Calculated properties

At the r2SCAN+U level, SrCoP<sub>2</sub>O<sub>7</sub> in #14 shows a phonon cutoff frequency of 1199 cm⁻¹, a highest LO phonon frequency at Γ of 1199 cm⁻¹, a phonon band centre of 476 cm⁻¹, a Debye temperature from the mean phonon frequency of 912 K, a width of the largest phonon bandgap of 166 cm⁻¹ and a zero-point vibrational energy (ZPVE) of 88.5 meV/atom.
According to DFT-r2SCAN, CaRu<sub>2</sub>O<sub>6</sub> in #62 has a phonon cutoff frequency of 759 cm⁻¹, a phonon band centre of 367 cm⁻¹, a Debye temperature from the mean phonon frequency of 705 K, a width of the largest phonon bandgap of 0 cm⁻¹, a zero-point vibrational energy (ZPVE) of 68.3 meV/atom and an isochoric specific heat capacity (298 K) of 0.504 J g⁻¹ K⁻¹.
At the DFT-r2SCAN level, alpha-Zn<sub>3</sub>(PO<sub>4</sub>)<sub>2</sub> shows a phonon cutoff frequency of 1185 cm⁻¹, a highest LO phonon frequency at Γ of 1185 cm⁻¹, a phonon band centre of 461 cm⁻¹, a Debye temperature from the mean phonon frequency of 884 K, a width of the largest phonon bandgap of 259 cm⁻¹ and a zero-point vibrational energy (ZPVE) of 85.7 meV/atom.
According to r2SCAN+rVV10, Ba<sub>7</sub>Br<sub>2</sub>Cl<sub>12</sub> in #174 has a phonon cutoff frequency of 233 cm⁻¹, a highest LO phonon frequency at Γ of 233 cm⁻¹, a phonon band centre of 122 cm⁻¹, a Debye temperature from the mean phonon frequency of 234 K, a width of the largest phonon bandgap of 0 cm⁻¹ and a zero-point vibrational energy (ZPVE) of 22.7 meV/atom.
At the DFT-r2SCAN level, TaPd5Cu2 in I4/mmm shows a phonon cutoff frequency of 241 cm⁻¹, a phonon band centre of 148 cm⁻¹, a Debye temperature from the mean phonon frequency of 284 K, a width of the largest phonon bandgap of 0 cm⁻¹, a zero-point vibrational energy (ZPVE) of 27.5 meV/atom and an isochoric specific heat capacity (298 K) of 0.227 J g⁻¹ K⁻¹.
According to DFT-r2SCAN, Th2PON in P3m1 has a phonon cutoff frequency of 601 cm⁻¹, a highest LO phonon frequency at Γ of 600 cm⁻¹, a phonon band centre of 254 cm⁻¹, a Debye temperature from the mean phonon frequency of 487 K, a width of the largest phonon bandgap of 31 cm⁻¹ and a zero-point vibrational energy (ZPVE) of 47.2 meV/atom.
At the r2SCAN+U level, CrF<sub>6</sub>Ti in P-1 shows a phonon cutoff frequency of 697 cm⁻¹, a highest LO phonon frequency at Γ of 697 cm⁻¹, a phonon band centre of 311 cm⁻¹, a Debye temperature from the mean phonon frequency of 598 K, a width of the largest phonon bandgap of 22 cm⁻¹ and a zero-point vibrational energy (ZPVE) of 57.9 meV/atom.
At the r2SCAN+U level, BaCo2Si2O7 in C2/c shows a phonon cutoff frequency of 1033 cm⁻¹, a highest LO phonon frequency at Γ of 1029 cm⁻¹, a phonon band centre of 419 cm⁻¹, a Debye temperature from the mean phonon frequency of 804 K, a width of the largest phonon bandgap of 136 cm⁻¹ and a zero-point vibrational energy (ZPVE) of 78.0 meV/atom.
At the DFT-r2SCAN level, Heusler ScNi<sub>2</sub>Sn in #225 shows a phonon cutoff frequency of 258 cm⁻¹, a phonon band centre of 155 cm⁻¹, a Debye temperature from the mean phonon frequency of 297 K, a width of the largest phonon bandgap of 53 cm⁻¹, a zero-point vibrational energy (ZPVE) of 28.8 meV/atom and an isochoric specific heat capacity (298 K) of 0.337 J g⁻¹ K⁻¹.
At the r2SCAN+rVV10 level, RbGeBr<sub>3</sub> in #33 shows a phonon cutoff frequency of 217 cm⁻¹, a highest LO phonon frequency at Γ of 217 cm⁻¹, a phonon band centre of 88 cm⁻¹, a Debye temperature from the mean phonon frequency of 169 K, a width of the largest phonon bandgap of 35 cm⁻¹ and a zero-point vibrational energy (ZPVE) of 16.4 meV/atom.
At the DFT-r2SCAN level, Zr3Pd4Bi2Sb2 in I-42m shows a phonon cutoff frequency of 213 cm⁻¹, a highest LO phonon frequency at Γ of 213 cm⁻¹, a phonon band centre of 138 cm⁻¹, a Debye temperature from the mean phonon frequency of 265 K, a width of the largest phonon bandgap of 0 cm⁻¹ and a zero-point vibrational energy (ZPVE) of 25.7 meV/atom.
According to DFT-r2SCAN, InTaSe<sub>2</sub> in #187 has a phonon cutoff frequency of 283 cm⁻¹.
According to DFT-r2SCAN, NASICON-type MgTi<sub>4</sub>(PO<sub>4</sub>)<sub>6</sub> has a phonon cutoff frequency of 1290 cm⁻¹, a highest LO phonon frequency at Γ of 1289 cm⁻¹, a phonon band centre of 507 cm⁻¹, a Debye temperature from the mean phonon frequency of 972 K, a width of the largest phonon bandgap of 250 cm⁻¹ and a zero-point vibrational energy (ZPVE) of 94.2 meV/atom.
At the r2SCAN+U+rVV10 level, Br<sub>3</sub>FeK in Pnma shows a phonon cutoff frequency of 242 cm⁻¹, a highest LO phonon frequency at Γ of 242 cm⁻¹, a phonon band centre of 113 cm⁻¹, a Debye temperature from the mean phonon frequency of 217 K, a width of the largest phonon bandgap of 21 cm⁻¹ and a zero-point vibrational energy (ZPVE) of 21.0 meV/atom.
At the r2SCAN+rVV10 level, Ba5Sb2O2 in P4/mmm shows a phonon cutoff frequency of 359 cm⁻¹, a phonon band centre of 119 cm⁻¹, a Debye temperature from the mean phonon frequency of 228 K, a width of the largest phonon bandgap of 20 cm⁻¹, a zero-point vibrational energy (ZPVE) of 22.1 meV/atom and an isochoric specific heat capacity (298 K) of 0.224 J g⁻¹ K⁻¹.
According to DFT-r2SCAN, Lu2GeO5 in P21/c has a phonon cutoff frequency of 869 cm⁻¹, a highest LO phonon frequency at Γ of 858 cm⁻¹, a phonon band centre of 355 cm⁻¹, a Debye temperature from the mean phonon frequency of 680 K, a width of the largest phonon bandgap of 100 cm⁻¹ and a zero-point vibrational energy (ZPVE) of 66.0 meV/atom.
At the DFT-r2SCAN level, Ba<sub>7</sub>Ge(BO<sub>3</sub>)<sub>6</sub> in #148 shows a phonon cutoff frequency of 1342 cm⁻¹, a highest LO phonon frequency at Γ of 1342 cm⁻¹, a phonon band centre of 451 cm⁻¹, a Debye temperature from the mean phonon frequency of 866 K, a width of the largest phonon bandgap of 186 cm⁻¹ and a zero-point vibrational energy (ZPVE) of 83.9 meV/atom.
At the r2SCAN+rVV10 level, BaAgBi in #194 (remark: may be too low, without LO-TO splitting) shows a phonon cutoff frequency of 137 cm⁻¹.
According to DFT-r2SCAN, TbBi2O4Cl in P4/mmm has a phonon cutoff frequency of 588 cm⁻¹, a phonon band centre of 259 cm⁻¹, a Debye temperature from the mean phonon frequency of 496 K, a width of the largest phonon bandgap of 0 cm⁻¹, a zero-point vibrational energy (ZPVE) of 48.1 meV/atom and an isochoric specific heat capacity (298 K) of 0.251 J g⁻¹ K⁻¹.
According to DFT-r2SCAN, ZnS in P3m1 has a phonon cutoff frequency of 343 cm⁻¹, a highest LO phonon frequency at Γ of 343 cm⁻¹, a phonon band centre of 213 cm⁻¹, a Debye temperature from the mean phonon frequency of 409 K, a width of the largest phonon bandgap of 62 cm⁻¹ and a zero-point vibrational energy (ZPVE) of 39.7 meV/atom. As measured, ZnS (F-43m) has a Debye temperature of 339 K (calorimetric, low-temperature heat capacity). As measured, ZnS (sphalerite, F-43m) has a zone-centre LO phonon of 355 cm⁻¹.
At the DFT-r2SCAN level, NiSeS in #198 shows a phonon cutoff frequency of 383 cm⁻¹, a phonon band centre of 202 cm⁻¹, a Debye temperature from the mean phonon frequency of 387 K, a width of the largest phonon bandgap of 91 cm⁻¹, a zero-point vibrational energy (ZPVE) of 37.5 meV/atom and an isochoric specific heat capacity (298 K) of 0.404 J g⁻¹ K⁻¹.
At the r2SCAN+U level, FeSbF<sub>4</sub> in #12 (remark: has imaginary modes; may be too low, without LO-TO splitting) shows a phonon cutoff frequency of 515 cm⁻¹.
According to DFT-r2SCAN, Ba<sub>3</sub>YPtRuO<sub>9</sub> in #12 has a phonon cutoff frequency of 803 cm⁻¹, a phonon band centre of 298 cm⁻¹, a Debye temperature from the mean phonon frequency of 572 K, a width of the largest phonon bandgap of 38 cm⁻¹, a zero-point vibrational energy (ZPVE) of 55.4 meV/atom and an isochoric specific heat capacity (298 K) of 0.324 J g⁻¹ K⁻¹.
According to DFT-r2SCAN, Ag<sub>6</sub>GeO<sub>4</sub>(SeO<sub>4</sub>) in #141 (remark: may be too low, without LO-TO splitting) has a phonon cutoff frequency of 858 cm⁻¹.